DFT results

Within r2SCAN+U+rVV10, CdI2-type VCl2 in P-3m1 is found to have a highest magnetic moment on any atom of 2.47 μB, a magnetisation μ_0M of 0.00 T and a min(E_non-FM) − E_FM of -33 meV per magnetic atom. double perovskite Sr2AlTaO6 in Fm-3m was studied in DFT (r2SCAN), where its ρ_calc equals 6.74 g/cm³, its energy above the convex hull of competing phases equals -55 meV atom⁻¹ and its atomisation energy per atom equals 6.59 eV/atom. monoclinic PdIF in Pc was studied in r2SCAN+rVV10, where its ρ_calc equals 6.54 g/cm³, its energy above the convex hull of competing phases equals 74 meV atom⁻¹ and its atomisation energy per atom equals 3.04 eV/atom. Within r2SCAN+rVV10, tetragonal KTcP in P4/nmm is found to have a volume per atom of 26.9 Å^3/atom. trigonal Cd2P2O7 in P-31m was studied in DFT (r2SCAN), where its volume per atom equals 14.2 Å^3/atom. In the lab, Cd2P2O7 (P-1) shows a volume of 12.12 Å³/atom (292 K, diffraction). orthorhombic NaPd3GeP in Imm2 was studied in DFT (r2SCAN), where its net spin moment equals 0.00 μB/atom. cubic FeTiTe in F-43m was studied in r2SCAN+rVV10, where its net spin moment equals 0.00 μB/atom. Within DFT (r2SCAN), CaMnGe in Amm2 is found to have a highest magnetic moment on any atom of 4.16 μB, a magnetisation μ_0M of 0.00 T and a min(E_non-FM) − E_FM of -224 meV per magnetic atom. Experimentally, CaMnGe (P4/nmm) has an ordered moment of 3.34 μB (powder, for Mn, neutron diffraction).